[GFN1-xTB (tight binding)] InGaAl₂P₄ (Amm2, No. 38), ε_biax = +0.5% in the (001) plane: energy relative to the unstrained cell = 0.345 meV/atom, mean in-plane stress, positive in tension = 0.475 GPa
[DFT-PBEsol] TiTaWAg (P4mm, No. 99): lowest optical phonon at the zone centre (negative if imaginary) = 108.2 cm⁻¹, resistivity from phonons at 300 K (in the basal plane) = 36.35 μΩ cm, resistivity from phonons at 300 K (along c) = 25.10 μΩ cm, electron-phonon coupling constant λ = 0.596, electrons' mean free path at 300 K = 3.335 nm
[DFT-PBEsol] LiRh₂In (Fm3̄m, No. 225): volume = 14.5 Å³ per atom
[DFT-r2SCAN] AgBi3S6 (P-1), +0.8% uniaxial strain along [010] (remark: without LO-TO splitting): highest zone-center phonon frequency = 320 cm⁻¹
[DFT-PBEsol] K₂Te₅ (C2/m, No. 12): formation energy = -0.51 eV per atom
[DFT-PBEsol] BaPdAlSi₂ (I4mm, No. 107): lowest optical phonon at the zone centre (negative if imaginary) = 87.06 cm⁻¹
[DFT-PBEsol] Ag₂IrNiCu₂Al₂ (P4̄m2, No. 115): calculated band gap = 0.00 eV
[rMGGAC] SrZnSi2N4 (I-4), on the lattice of CaZnSi2N4: calculated band gap = 2.94 eV
[DFT-PBEsol] Ti₄Pt₃NiGe₄ (R3m, No. 160): calculated smallest direct gap = 1.215 eV
[BEEF-vdW] Zn₄Te₃Se (Amm2, No. 38): lowest optical phonon at the zone centre (negative if imaginary) = -25.28 cm⁻¹
[MACE-MPA-0 (machine-learned potential)] Ba₂TiNbO₆ (Fm3̄m, No. 225): volume = 13.8 Å³ per atom
[DFT-PBEsol] Hg₃PbS₄ (P4̄3m, No. 215): mean electronic relative permittivity = 8.930, long-wavelength refractive index (mean over directions) = 2.988, birefringence (extraordinary less ordinary index) = 0.000
[DFT-r2SCAN] Ti₃Fe₂Ga₃ (P6̄2m, No. 189): volume = 14.2 Å³ per atom
[DFT-PBEsol] GaAl4P5 (R3m): static dielectric constant = 10.9
[SevenNet-0 (machine-learned potential)] CdMg₄S₄Se (I4̄m2, No. 119): volume = 24.5 Å³ per atom
[PET-OMat-S (machine-learned potential)] TiFeCuIn (F4̄3m, No. 216) (remark: not the ground state; without LO-TO splitting): highest zone-center phonon frequency = 216 cm⁻¹
[DFT-r2SCAN] PbMgSnSe₃ (Imm2, No. 44) (remark: without LO-TO splitting): highest zone-center phonon frequency = 211 cm⁻¹
[HSE06+D3(BJ)] Se₂PtS₆ (C2/m, No. 12): mean electron effective mass = 0.43 electron masses
[GW (G₀W₀@PBE)] HgBe₃S₂Se₂ (Pmm2, No. 25), ε_biax = +0.8% in the (001) plane: calculated smallest direct gap = 2.511 eV
[SOGGA11] Nb₂O₅ (C2/m, No. 12), uniaxial strain ε = +1.6% along [100] (remark: doubtful: it relaxed to a cell whose proportions differ from the given one's by over 8%): calculated smallest direct gap = 2.956 eV [expt.: unstrained Nb2O5 (orthorhombic T-phase, Pbam): band gap = 3.42 eV (powder, UV-vis spectroscopy)]
[r2SCAN+D3(BJ)] CuAgAl₂C₂O₂Cl₈ (P1, No. 1), uniaxial ε_[010] = +1.5%, ε⊥ = 0: lowest optical phonon at the zone centre (negative if imaginary) = 28.02 cm⁻¹
[DFT-PBEsol] cubic perovskite YAlO₃ (Pm3̄m, No. 221): hole mass (harmonic mean over directions) = 0.729 m_e, shear modulus (Hill average) = 147.0 GPa, Young's modulus (Hill average) = 358.7 GPa, elastic constant C11 = 398.7 GPa, elastic constant C12 = 121.0 GPa
[rVV10] MoPt₂Se₄Te₂ (P3̄m1, No. 164): volume = 23.9 Å³ per atom
[rev-vdW-DF2] 4H-SnS₂: volume = 23.1 Å³ per atom
[DFT-r2SCAN] ScNbO₄ (Pnc2, No. 30): formation energy = -3.35 eV per atom
[DFT-HSE06] Cu₂In (Cmcm, No. 63): volume = 15.4 Å³ per atom
[DFT-HSE06] Pt₄Au (I4/m, No. 87) (remark: doubtful: it relaxed to a cell whose proportions differ from the given one's by over 8%): lowest optical phonon at the zone centre (negative if imaginary) = 84.70 cm⁻¹
[SevenNet-0 (machine-learned potential)] ScInW₂N₆ (Pm, No. 6), -3% biaxial strain parallel to (100), zero out-of-plane strain: lowest optical phonon at the zone centre (negative if imaginary) = 44.00 cm⁻¹
[WC] hexagonal Ni₂P: density of states within about 0.2 eV of the Fermi level = 0.620 states/eV per atom
[r2SCAN+rVV10] Li₂SrSe₂ (P3̄m1, No. 164): mean electron effective mass = 0.62 electron masses
[PET-MAD-S 1.6 (machine-learned potential)] SnSi₃ (P4̄m2, No. 115), 1 GPa: mean lattice thermal conductivity at 300 K = 59.91 W/(m K), lattice thermal conductivity across the c axis at 300 K = 65.22 W/(m K), lattice thermal conductivity along the c axis at 300 K = 49.28 W/(m K), mean lattice thermal conductivity at 300 K with a single isotope of each element = 66.77 W/(m K)
[DFT-r2SCAN] CaLaRhCo (Amm2, No. 38) (remark: doubtful: it relaxed to a cell whose proportions differ from the given one's by over 8%): Poisson's ratio (Hill average) = 0.328, longitudinal speed of sound in a polycrystal = 3.524 km/s, transverse speed of sound in a polycrystal = 1.782 km/s, elastic Debye temperature = 206.4 K